Simulation summary

revTPSS run on L10 FePt [P4/mmm] (remark: doubtful: it includes the strain energy of another functional's geometry) finished: total energy with respect to the CsCl structure type = -180.2 meV per atom
PBEsol run on ordered Ba0.5Sr0.5Hf0.5Ti0.5O3 [F-43m, No. 216], 5 GPa finished: lowest zone-centre optic mode frequency (negative when imaginary) = -82.80 cm-1, mean clamped-ion dielectric constant = 5.381
PBEsol run on Ta2VSi6 [C222, No. 21] finished: length of lattice vector a = 4.671 angstrom, b = 8.184 angstrom, cell parameter along the c axis = 6.482 angstrom, calculated density = 7.791 g cm⁻³, mean NN distance = 2.516 angstrom
PBEsol run on In2GaAlO6 [R3], at 6 GPa finished: length of lattice vector a = 5.134 angstrom, cell parameter along the c axis = 13.87 angstrom, calculated density = 6.643 g cm⁻³, mean NN distance = 1.944 angstrom, shortest In–neighbor distance in the first coordination shell = 2.083 angstrom, largest In–ligand distance in the first coordination shell = 2.274 angstrom
PBE run on LaZnTl [P63/mmc] finished: atomic volume = 26.8 Å^3/atom
AM05 run on Mg3Na2P2S [P4/mmm] finished: formation energy = -0.54 eV/atom
Stillinger-Weber (force field) run on cubic CdTe finished: atomic volume = 34.4 Å^3/atom; vs experiment: volume = 34.01 Å³/atom (diffraction)
PBEsol run on PtCuAl [I4mm, No. 107] finished: average DOS within approximately ±0.2 eV of the Fermi level = 0.361 states/eV per atom, mean Fermi velocity ⟨vF⟩ = 8.404 10⁵ m/s
PBE run on ordered CdSe0.5Te0.5 [R3m, No. 160], ε_biax = +2.4% in the (0001) plane finished: strain energy per atom = 7.974 meV per atom, average in-plane stress (σxx + σyy)/2 (tensile > 0) = 1.579 GPa
PBE run on antifluorite Na2Te finished: calculated Eg = 2.02 eV
PBEsol run on Cd3Zn3S5Se [Cm] finished: formation energy = -0.67 eV/atom
r²SCAN run on Pb2ZrNbO6 [P4/mmm], started as Pmmm finished: average DOS within approximately ±0.2 eV of the Fermi level = 0.366 states/eV per atom, relative energy E_rel (reference: P4/mmm structure) = 0.00 meV per atom